- Al2ScYN4 (space group Pmmm): HSE03 calculated band gap 1.67 eV
- Al5InN6 (space group C2/m): WC calculated band gap 3.32 eV
- HgZrCO (space group P3m1): optB88-vdW calculated band gap 0.29 eV
- AlSb (space group F-43m), +3% biaxial strain in the (111) plane, other dimensions held: GW (G0W0 from PBE) calculated band gap 1.30 eV [lab value: unstrained AlSb (F-43m): band gap = 1.6 eV (300 K)]
- CuIn3 (space group Pm-3m): optB88-vdW calculated band gap 0.00 eV
- RbO3Cl (space group R3m): r2SCAN+D4 calculated band gap 5.64 eV
- Ru2N (space group R-3m), +5.4% shear strain between [0001] and [1-100]: PW91 calculated band gap 0.00 eV
- 2H-GaP, +2.4% shear strain between [11-20] and [0001]: GGA-PBE calculated band gap 1.26 eV [lab value: GaP (P63mc): band gap = 2.19 eV (nanostructure, film, 10 K, photoluminescence excitation)]
- TaMo3S8 (space group Imm2), -2.25% biaxial strain in the (010) plane: r2SCAN+rVV10 calculated band gap 0.00 eV
- PbSnO3 (space group P4mm), on the lattice of PbTiO3: HSEsol calculated band gap 3.28 eV [lab value: unstrained PbSnO3 (Fd-3m): band gap = 2.8 eV (powder, UV-vis diffuse reflectance)]
- YGaN2 (space group P-4m2), on the lattice of InGaN2: PBE0 calculated band gap 2.47 eV
- TiGe3O8 (space group Pmmm): HSE calculated band gap 2.83 eV
- TaK2SbO6 (space group P4/mmm), +1% uniaxial strain along [110]: HSE06@PBE calculated band gap 2.34 eV
- Ge3SiO8 (space group R-3), -1.2% biaxial strain in the (0001) plane: HSE06@PBE calculated band gap 3.55 eV
- AlGaO3 (space group Cm): HSE06@PBE calculated band gap 5.06 eV [lab value: AlGaO3 (alloy, R-3c): band gap = 6.45 eV (film, XPS energy-loss onset)]
- wurtzite ZnO (space group P63mc): GGA-PBE calculated band gap 0.72 eV [lab value: band gap = 3.44 eV (0 K, direct)]
- ordered Hf0.5Zr0.5O2 (space group P-4m2), -0.75% biaxial strain in the (001) plane: HSE06@PBE calculated band gap 6.34 eV
- Sr2BiTaO6 (space group Amm2), +4.5% shear strain between [001] and [100]: r²SCAN calculated band gap 1.57 eV
- Al5BN6 (space group P3m1): HSEsol calculated band gap 5.53 eV
- hcp Ag (space group P63/mmc), +0.75% biaxial strain in the (11-20) plane: r2SCAN+D3(BJ) calculated band gap 0.00 eV [lab value: unstrained Ag (Fm-3m): band gap = 0 eV (a metal, no gap)]
- ordered BaZr0.5Ti0.5O3 (space group Fm-3m): r2SCAN0 calculated band gap 5.01 eV [lab value: BaZr0.5Ti0.5O3 (alloy, Pm-3m): band gap = 3.3 eV (diffuse reflectance)]
- TiHgAg2O4 (space group P-3m1): GGA-PBEsol calculated band gap 0.00 eV
- GaSc3C (space group Pm-3m): GGA-PBEsol calculated band gap 0.00 eV
- CdS (space group P63mc): HSE06@PBE calculated band gap 1.98 eV [lab value: CdS (zincblende, F-43m): band gap = 2.31 eV (direct)]